DFT results

GW (G0W0@PBEsol) predicts that delafossite CuInO2 (ε_[0001] = -0.5%, uniaxial) has a computed E_gap of 1.48 eV.
MS2 predicts that HfZrB4 (Pmma, #51) (2/2 superlattice) has a computed E_gap of 0.00 eV.
B3LYP+SOC predicts that BeGaAlSe4 (I-4) (+1.6% biaxial strain in the (001) plane, other dimensions held) has a computed E_gap of 2.60 eV.
DSH gives ScGaAlN3 (P3m1, #156) a computed E_gap of 2.82 eV.
DFT (PBEsol) predicts that WFe5 (P-62m, #189) (at the lattice parameters of WNi5) has a computed E_gap of 0.00 eV.
HSE06 hybrid DFT predicts that MgGaTlSe2Te2 (C2, #5) has a computed E_gap of 1.16 eV.
HSE06 hybrid DFT gives TaRu2Cu (I-4m2, #119) a computed E_gap of 0.00 eV.
HSE06 hybrid DFT predicts that In3NAs2 (P3m1, #156) (ε_[0001] = +3%, uniaxial) has a computed E_gap of 0.00 eV.
DFT-LDA gives SnGe3Si (Imm2) a computed E_gap of 0.00 eV.
DD-RSH-CAM predicts that LiCuAl2Te4 (I-4, #82) has a computed E_gap of 2.86 eV.
HSE06 hybrid DFT predicts that MgZnTe2 (P-4m2, #115) (-0.75% (001) biaxial strain) has a computed E_gap of 2.62 eV.
mBEEF gives Lu6TeO12 (R-3, #148) (at the lattice parameters of Y6TeO12) a computed E_gap of 2.97 eV.
DSH predicts that InAl4N5 (R-3m, #166) (remark: doubtful: differences from other cells or methods may come from unequal k-meshes, smearings or other settings) has a computed E_gap of 4.93 eV. In experiments on Al0.8In0.2N (alloy, P63mc), the band gap is 4.24 eV (film, along c, 300 K, spectroscopic ellipsometry).
HSE06 hybrid DFT gives Na4Zr2Se3S3 (Cm, #8) a computed E_gap of 1.87 eV.
HSE06 hybrid DFT gives Ag3SO4F (P-43m, #215) (at a pressure of 8 GPa) a computed E_gap of 2.57 eV.
r2SCAN+SOC gives TiAg2 (P6/mmm, #191) a computed E_gap of 0.00 eV.
HSE06 hybrid DFT gives CsKPdBr4 (I-4m2, #119) a computed E_gap of 2.90 eV.
HSE06 hybrid DFT gives GaAl2As3 (I-4m2) (at 3 GPa) a computed E_gap of 2.03 eV.
SCAN+rVV10 gives Rb4HClBr2 (P2/m, #10) a computed E_gap of 4.03 eV.
LMBJ predicts that wurtzite BN (ε_[1-100] = -2.4%, uniaxial) has a computed E_gap of 6.56 eV. Measurements on unstrained BN (hexagonal layered, P63/mmc) find a band gap of 6.08 eV (two-photon excitation spectroscopy).
HISS predicts that Sr2NaLaIr (P4/mmm, #123) has a computed E_gap of 0.00 eV.
HSEsol predicts that GaAl2N3 (Immm, #71) (+1.5% (010) biaxial strain) has a computed E_gap of 3.88 eV. In experiments on GaAl2N3 (alloy, P63mc), the band gap is 4.87 eV (film, optical transmittance and reflectance).
DFT (PBEsol) predicts that AgInGeSe4 (I-4) has a computed E_gap of 0.78 eV. Measurements on AgInGeSe4 (tetragonal) find a band gap of 1.58 eV.
HSE06 hybrid DFT gives RbSrTlCl6 (P312, #149) a computed E_gap of 3.83 eV.
HSE06 hybrid DFT gives Y2VPt3 (R-3m, #166) a computed E_gap of 0.00 eV.
HSE06 hybrid DFT gives V6RuCo (Pm-3) a computed E_gap of 0.00 eV.
HSE06 hybrid DFT gives Mg2Sc2Co (I4/mmm, #139) a computed E_gap of 0.00 eV.
SCAN gives Ga2AlPSb2 (P3m1, #156) (+1% (10-10) biaxial strain) a computed E_gap of 0.00 eV.
HSEsol+SOC gives CaMgSn2O6 (Imm2, #44) a computed E_gap of 3.47 eV.
r2SCAN meta-GGA predicts that SrLaYAg (P4mm, #99) (at the lattice parameters of CaLaYAg) has a computed E_gap of 0.00 eV.
OFR2 gives PdCu (R-3m) (on the lattice of PdAg) a computed E_gap of 0.00 eV. When unstrained PdCu (Pm-3m) is measured, the band gap is 0 eV (metallic, no gap).
DFT (PBEsol) predicts that MgPb2Sn2Se5 (R3m, #160) (at the lattice parameters of MgCd2Sn2Se5) has a computed E_gap of 0.00 eV.